DFT results

| Crystal | Symmetry | System | Theory | Computed electronic band gap [eV] | experimental value |
|---|---|---|---|---|---|
| Ti4ZnCoN2 | Amm2, No. 38 | -2.4% biaxial strain in the (010) plane | hybrid DFT (HSE06) | 0.00 | - |
| CdZn4S5 | R3m, No. 160 | +3.6% shear strain between [0001] and [11-20] | hybrid DFT (HSE06) | 2.69 | CdZn4S5 (alloy, F-43m): band gap 3.25 eV (film, 190 nm, optical absorption) |
| Eu4O4SeS | C2/m, No. 12 | - | DFT (r2SCAN) | 0.00 | - |
| Al2PAs | P-4m2, No. 115 | -3% biaxial strain in the (110) plane, other dimensions held | r2SCAN0 | 2.80 | - |
| NbVFe | Imma | -1.2% biaxial strain in the (010) plane | hybrid DFT (HSE06) | 0.00 | - |
| MgHgZn2Te4 | I-4, No. 82 | - | hybrid DFT (HSE06) | 1.70 | - |
| CoCuSn2 | I-4m2, No. 119 | - | hybrid DFT (HSE06) | 0.00 | - |
| ferroelectric LiNbO3 | R3c | +1% biaxial strain in the (11-20) plane, other dimensions held | hybrid DFT (HSE06) | 5.11 | unstrained LiNbO3 (R3c): optical gap 3.91 eV (UV absorption edge at an absorption coefficient of 20 cm-1) |
| Cd4S3Te | Cm, No. 8 | - | hybrid DFT (HSE06) | 1.29 | - |
| Ag2InGaS4 | I-4, No. 82 | - | GLLB-SC | 1.87 | - |
| TiGeSi | P4/mmm | on the lattice of WGeSi | hybrid DFT (HSE06) | 0.00 | - |
| CdZn5S4Te2 | P3m1, No. 156 | - | r2SCANh | 1.21 | - |
| MgTi2Cr | P4/mmm, No. 123 | - | HISS | 0.00 | - |
| K2NaLiSe2 | P-4m2, No. 115 | - | GW (G₀W₀@r2SCAN) | 4.26 | - |
| LuNi2Si2 | I4/mmm, No. 139 | - | r2SCAN+rVV10 | 0.00 | - |
| YScO3 | R3c, No. 161 | - | hybrid DFT (HSE06) | 6.27 | YScO3 (phase not stated): band gap 5.8 eV (film, co-sputtered on Ge) |